DFT results

Compound & Symmetry & Case & Functional & Remark & Result & experiment \\
\hline
MnFe5Ge3 & P-31m & Co substituting for Mn (8-fold site), 1 in 4 & GAM & - & DOS within ~0.4 eV of E$_F$ 0.927 states/eV per atom; spin polarization near the Fermi level -41.94 %; net spin magnetisation per cell 47.99 μ_B; largest on-site spin moment 2.878 μ_B & - \\
C$_7$MoTa$_6$ & C2/m, monoclinic & - & TM & - & DOS within ~0.4 eV of E$_F$ 0.333 states/eV per atom & - \\
Ir4Ni & R-3m & (0001) surface, 10.7 Å film & MS-B86bl & doubtful: it includes the strain energy of another functional's geometry & surface energy γ 2.7 J/m² & - \\
CrSiTe3 & R-3 & Ge substituting for Si, 1 in 6 & LDA & - & net spin magnetisation per cell 18 μ_B; largest on-site spin moment 3.519 μ_B & - \\
PdPtSe$_2$Te$_2$(010) & P2$_1$/c, monoclinic & slab thickness = 16.3 Å & r2SCAN & - & surface energy γ 0.3 J/m² & - \\
AsS2 & P21 & Ni substituting for S (site 4 of 8), 1 in 16 & optB88-vdW & - & calculated width of the largest electronic gap close to E$_F$ 1.004 eV; calculated ε(lowest unoccupied) − ε(highest occupied) 1.004 eV & - \\
IrRh$_9$Ti$_2$ & P4/mmm, tetragonal & neutral Ti-on-Ir antisite, cell size N$_{atoms}$ = 48 & r2SCAN & - & average outward displacement of the defect's nearest neighbors 0.009 Å; displacement d$_{max}$ of the most displaced host atom 0.022 Å & - \\
AlInN$_6$Sc$_4$ & Pmm2, orthorhombic & N-site C (site 1 of 6), 1/24 substitution & r2SCAN & doubtful & calculated width of the largest electronic gap close to E$_F$ 0.445 eV & - \\
Ge$_2$LaRhZn & I$\bar{4}$m2, tetragonal & neutral Rh vacancy, 25 atoms per supercell, pure elements as reference & r2SCAN & - & E$_f$ 1.2 eV & - \\
FePt$_5$(101) & P4/mmm, tetragonal & slab thickness = 8.0 Å & TM & - & workfunction 5.2 eV & - \\
BaClH$_5$O$_3$ & P4/nmm, tetragonal & Ba-site Sr, 1/4 substitution & vdW-DF2 & doubtful: it includes the strain energy of another functional's geometry & substitution energy 0.3 eV & - \\
Hf$_6$InN & R$\bar{3}$, rhombohedral & N-site P, 1/4 substitution & r2SCAN & doubtful & substitution energy 2.4 eV & - \\
Co$_4$RuZr$_5$(101) & P4/mmm, tetragonal & slab thickness = 9.3 Å & r²SCAN+rVV10 & - & net magnetic moment μ 0.4 μB/atom & - \\
U2N3 & P-3m1 & Hf substituting for U, 1 in 12 & r2SCAN & - & DOS within ~0.4 eV of E$_F$ 0.573 states/eV per atom; spin polarization near the Fermi level 89.91 %; net spin magnetisation per cell 16 μ_B; largest on-site spin moment 1.595 μ_B & - \\
Ca3Mg4 & I4/mmm & (110) surface, 7.9 Å film & vdW-DF-cx & doubtful: it includes the strain energy of another functional's geometry & surface energy γ 0.8 J/m² & - \\
YSeF & P-6m2 & Sr substituting for Y, 1 in 8 & r2SCAN & - & calculated width of the largest electronic gap close to E$_F$ 2.084 eV; calculated ε(lowest unoccupied) − ε(highest occupied) 0.000 eV & - \\
C$_2$NiPu(010) & Amm2, orthorhombic & slab thickness = 4.5 Å & r2SCAN & - & net magnetic moment μ 1.5 μB/atom & - \\
Al$_3$NbPd$_2$(101) & P4/mmm, tetragonal & slab thickness = 8.5 Å & PBEsol & - & workfunction 4.4 eV & - \\
CuAu-ordered copper indium disulfide & - & In-site Au, 1/8 substitution & r2SCAN & - & cell length a 3.911 Å; c lattice constant 5.504 Å; average nearest-neighbor distance at the 4-coordinate dopant site 2.470 Å; per-atom volume change ΔV/V$_0$ -0.768 % & - \\
Pd2AsTe & P21/c & (100) surface, 8.1 Å film & HSE06 & doubtful: it includes the strain energy of another functional's geometry & surface energy γ 0.3 J/m² & - \\
tetragonal lead(II) titanate & - & Pb-site Ge, 1/8 substitution & LDA & doubtful: it relaxed to a cell whose proportions differ from the given one's by over 8% & substitution energy 0.5 eV & - \\
Ni2Cu & C2/c & (110) surface, 10.7 Å film & r2SCAN & doubtful & surface energy γ 2.2 J/m² & - \\
AgCuZn2 & R-3m & (11-20) surface, 6.9 Å film & vdW-DF-C09 & - & workfunction 4.1 eV & - \\
stannite CuInS$_4$Zn$_2$ & - & Zn-site Cd, dopant: Cd, 6.25% & DD-RSH-CAM & doubtful: the k-mesh, or the interpolation on it, may be too coarse & calculated width of the largest electronic gap close to E$_F$ 2.673 eV; calculated ε(lowest unoccupied) − ε(highest occupied) 2.673 eV & - \\
SnGe3 & R-3 & (11-20) surface, 10.3 Å film & r2SCAN & - & workfunction 4.7 eV & - \\
InPt$_3$ & I4/mmm, tetragonal & - & r2SCAN & - & calculated E$_g$ 0.0 eV & InPt3 (Cu3Au type, Pm-3m): band gap 0 eV (a metal, no gap) \\
Ag$_2$Al$_9$Ti & P4/mmm, tetragonal & Ag-site Zn, 1/8 substitution & r2SCAN & - & DOS within ~0.4 eV of E$_F$ 0.386 states/eV per atom & - \\
IrNiO$_6$Sr$_2$ & I4/m, tetragonal & Sr-site Lu, 1/8 substitution & r2SCAN & - & largest on-site spin moment 1.747 μ_B & - \\
AsLi$_9$Sb$_2$ & Immm, orthorhombic & - & r2SCAN & doubtful & static k value 22 & - \\
Na2O & P42/mnm & - & r2SCAN & - & volume per atom 16 Å3/atom & Na2O (Fm-3m): volume 14.25 Å³/atom (diffraction) \\
AgCu$_4$Ni & P$\bar{3}$m1, trigonal & - & r2SCAN & - & E$_f$ 0.1 eV per atom & - \\
BiClF$_2$(001) & Cmcm, orthorhombic & slab thickness = 14.3 Å & r2SCAN & - & surface energy γ 0.3 J/m² & - \\